- dolomite CaMgC2O6 in R-3, -3% biaxial strain in the (0001) plane: DFT-PBEsol (remark: without LO-TO splitting) highest optical phonon frequency at Γ 1463 cm^-1 [measured: unstrained CaMgC2O6 (R-3): highest zone-centre phonon = 1441 cm⁻¹ (295 K, Raman)]